Benchmark for AgNb3O8 (Ibam)

### Volume
| source | value | notes |
|---|---|---|
| r2SCAN | 11.25 Å³/atom | calculated |
| experiment | 11.16 Å³/atom | diffraction |